triclinic La$_6$CrSn$_2$S$_{14}$ in #1
functional: DFT-HSE06
calculated E$_g$ (direct): 2.12 eV
calculated band gap including spin-orbit coupling: 2.09 eV

monoclinic K$_3$Dy$_2$HoSe$_6$ in #12
functional: DFT-HSE06
remark: 4f levels left out
calculated E$_g$ (direct): 3.26 eV

Cs2TcBrCl5 in I4mm
functional: DFT-HSE06
calculated E$_g$ (direct): 3.22 eV

rubidium lithium zinc fluoride RbLi3Zn4F12 in Im-3
functional: DFT-HSE06
calculated E$_g$ (direct): 6.78 eV
calculated band gap including spin-orbit coupling: 6.73 eV

Rb2KPbF8 in P2/m
functional: DFT-HSE06
calculated E$_g$ (direct): 4.10 eV
calculated band gap including spin-orbit coupling: 4.07 eV

orthorhombic Y$_2$ScSbO$_7$ in #74
functional: DFT-HSE06
calculated E$_g$ (direct): 4.92 eV
calculated band gap including spin-orbit coupling: 4.74 eV
calculated smallest direct gap including spin–orbit coupling (SOC): 4.93 eV

Rb2Rh(IO3)6 in R-3
functional: DFT-HSE06
calculated E$_g$ (direct): 1.73 eV

monoclinic Ag$_3$Cd$_2$PuO$_6$ in #12
functional: DFT-r2SCAN
calculated E$_g$ (direct): 0.81 eV
calculated band gap including spin-orbit coupling: 0.89 eV

triclinic C$_{11}$H$_6$ClMnO$_4$S in #2
functional: r2SCAN+rVV10
calculated E$_g$ (direct): 2.78 eV

triclinic LuMoO$_4$Cl in #2
functional: GW (G0W0@r2SCAN)
calculated E$_g$ (direct): 5.77 eV
renormalisation factor Z at the valence-band maximum: 0.78
renormalisation factor Z at the conduction-band minimum: 0.79
calculated band gap including spin-orbit coupling: 5.63 eV
calculated smallest direct gap including spin–orbit coupling (SOC): 5.76 eV

LiHfPdIn in F-43m
functional: DFT-HSE06
calculated E$_g$ (direct): 1.60 eV
calculated band gap including spin-orbit coupling: 0.73 eV
calculated smallest direct gap including spin–orbit coupling (SOC): 1.54 eV

cubic LiTl$_2$ScF$_6$ in #225
functional: DFT-r2SCAN
calculated E$_g$ (direct): 4.87 eV
calculated band gap including spin-orbit coupling: 4.62 eV

trigonal Ba$_3$SeS$_2$ in #164
functional: DFT-HSE06
calculated E$_g$ (direct): 3.12 eV
calculated band gap including spin-orbit coupling: 2.84 eV

monoclinic Ba$_2$CrNbS$_6$ in #12
functional: DFT-HSE06
calculated E$_g$ (direct): 1.29 eV

Gd2Ru2O7 in Fd-3m
functional: DFT-HSE06
calculated E$_g$ (direct): 1.78 eV

SnRuIrO6 in P42nm
functional: DFT-HSE06
calculated E$_g$ (direct): 1.67 eV

trigonal Cs$_3$SrMn$_2$F$_9$ in #164
functional: DFT-HSE06
calculated E$_g$ (direct): 5.86 eV

orthorhombic KAg$_2$Cd$_2$F$_7$ in #44
functional: DFT-HSE06
calculated E$_g$ (direct): 3.65 eV
calculated band gap including spin-orbit coupling: 2.58 eV

triclinic C$_{15}$H$_{10}$Br$_2$N$_2$O$_2$ in #2
functional: DFT-HSE06
calculated E$_g$ (direct): 2.84 eV
calculated band gap including spin-orbit coupling: 2.83 eV

Tl3WF7 in R3m
functional: DFT-HSE06
calculated E$_g$ (direct): 1.50 eV

C5H2Cl2N4 in P212121
functional: DFT-HSE06
calculated E$_g$ (direct): 4.33 eV
calculated band gap including spin-orbit coupling: 4.29 eV

monoclinic SrTi$_2$O$_5$ in #5
functional: GW (G0W0@r2SCAN)
calculated E$_g$ (direct): 4.63 eV
renormalisation factor Z at the valence-band maximum: 0.74
renormalisation factor Z at the conduction-band minimum: 0.76
calculated band gap including spin-orbit coupling: 3.97 eV
calculated smallest direct gap including spin–orbit coupling (SOC): 4.63 eV

cubic Li$_4$ScF$_7$ in #216
functional: DFT-HSE06
calculated E$_g$ (direct): 9.65 eV
calculated band gap including spin-orbit coupling: 9.62 eV

orthorhombic Fr$_2$Na$_3$Cl$_5$ in #71
functional: DFT-HSE06
calculated E$_g$ (direct): 5.56 eV
calculated band gap including spin-orbit coupling: 5.47 eV
calculated smallest direct gap including spin–orbit coupling (SOC): 5.47 eV

triclinic Na$_5$Li$_3$Ti$_5$O$_{14}$ in #1
functional: DFT-HSE06
calculated E$_g$ (direct): 4.97 eV
calculated band gap including spin-orbit coupling: 4.88 eV

caoxite (CaC$_2$O$_4$·3H$_2$O)
functional: DFT-HSE06
calculated E$_g$ (direct): 5.47 eV
calculated band gap including spin-orbit coupling: 5.44 eV

trigonal NaLiHfCl$_6$ in #163
functional: DFT-HSE06
calculated E$_g$ (direct): 5.57 eV
calculated band gap including spin-orbit coupling: 5.47 eV
calculated smallest direct gap including spin–orbit coupling (SOC): 5.52 eV

rhombohedral zinc telluride in #166
functional: DFT-HSE06
calculated E$_g$ (direct): 1.75 eV
calculated band gap including spin-orbit coupling: 1.46 eV
calculated smallest direct gap including spin–orbit coupling (SOC): 1.46 eV
observed: ZnTe (F-43m): band gap = 2.39 eV (2 K), band gap = 2.2 eV (approximate)

hexagonal MoTeSe in #187
functional: DFT-HSE06
calculated E$_g$ (direct): 0.79 eV
calculated band gap including spin-orbit coupling: 0.60 eV
calculated smallest direct gap including spin–orbit coupling (SOC): 0.60 eV

rhombohedral NH$_4$YbCl$_3$ in #146
functional: DFT-HSE06
calculated E$_g$ (direct): 2.73 eV
calculated band gap including spin-orbit coupling: 2.08 eV
calculated smallest direct gap including spin–orbit coupling (SOC): 2.09 eV

rhombohedral HgP in #166
functional: DFT-HSE06
calculated E$_g$ (direct): 0.87 eV
calculated band gap including spin-orbit coupling: 0.06 eV
calculated smallest direct gap including spin–orbit coupling (SOC): 0.78 eV

monoclinic Na$_2$MgGeO$_4$ in #7
functional: DFT-HSE06
calculated E$_g$ (direct): 5.27 eV
calculated band gap including spin-orbit coupling: 5.16 eV